First-principles data

## cristobalite-type aluminum phosphate in No. 82
DFT (PBE) results
formation energy per atom: -2.6 eV atom⁻¹
experimental value: AlPO4 (phase not stated): formation enthalpy = -1733.8 kJ/mol (single crystal, 298 K)

## B3 magnesium selenide, (110) surface, 6.3 Å thick film
HSE06@PBE results
CBM depth below vacuum: 3.1 eV

## Pb2SSe in R-3m, (11-20) surface, 4.2 Å film
DFT (PBE) results
CBM depth below vacuum: 3.1 eV

## molysite (FeCl3) in R-3
optB88-vdW results
remark: not the ground state
volume: 23 Å^3/atom
experimental value: volume = 23.04 Å³/atom (diffraction)

## Al5P2As3 in No. 160
SevenNet-0 (machine-learned potential) results
volume: 22 Å^3/atom

## In4BrClI2 in No. 8
PET-OMat-S (machine-learned potential) results
transverse elastic wave velocity in the polycrystal: 0.986 km s⁻¹
Debye temperature from elastic constants: 99.10 K

## LiSnSb in Cmc21, (100) surface, 6.4 Å film
PET-OMat-S (machine-learned potential) results
E_surf: 0.3 J m⁻²

## Al2InP3 in No. 156, (11-20) surface, 6.0 Å thick film
DFT (LDA) results
remark: doubtful: it includes the strain energy of another functional's geometry
E_surf: 1.0 J m⁻²

## InGa5N6 in P3m1, neutral Ga vacancy (site 2 of 5), 36-atom cell
DFT (PBE) results
mean outward relaxation of the nearest neighbours around the defect: 0.240 angstrom
max. displacement of host atoms: 0.332 angstrom

## Ta2AlLuO8 in No. 71
HSE06@PBE results
theoretical band gap Eg: 4.5 eV

## PbSbO2Cl in Cmcm, (100) surface, 11.4 Å film
DFT (PBEsol) results
IP: 6.3 eV

## HfZrTi2VN5 in Imm2
SevenNet-l3i5 (machine-learned potential) results
volume: 10 Å^3/atom

## PtSe2, Sb substituting for Se in a sheet, 4.17% Sb
DFT (PBEsol) results
density of electronic states g(E) within roughly 0.4 eV on either side of the Fermi level: 0.165 states/eV per atom

## dhcp cobalt
WC results
net spin moment: 1.6 μB per atom
experimental value: Co (close-packed cubic, Fm-3m): saturation moment per atom = 1.7 μB

## ZrHfS3Se in No. 6, two-dimensional structure, 1 monolayer
GLLB-SC results
theoretical band gap Eg: 1.8 eV

## GaScY2N4 in No. 8, (010) surface, 4.9 Å thick film
DFT (r2SCAN) results
vacuum work function: 3.8 eV